When CGSe (CuGaSe₂) (I4̄2m) is calculated with LDA+U, the cell volume per atom is 21.9 Å³ per atom. Experimentally, CuGaSe2 (I-42d) has a volume of 21.76 Å³/atom (293 K, diffraction). When a bismuth-for-polonium substitution in Po1 Y1 (Fm3̄m) (Bi doping level: 25%) is calculated with BEEF-vdW, the density of states within about 0.4 eV of the Fermi energy is 0.602 states/eV per atom. We ran SevenNet-0 (machine-learned potential) on a bromine-for-oxygen substitution (next to 2 Si) in Bi2 O9 Si3 (P6₃/m) (1/18 substitution) and found that its ΔE_sub is 4.40 eV. When Al substituting for Zn (site 1 of 2) in Sr2Zn2As3 (C2/m) (1 in 12) is calculated with DFT-r2SCAN, the ΔE_sub is 0.16 eV.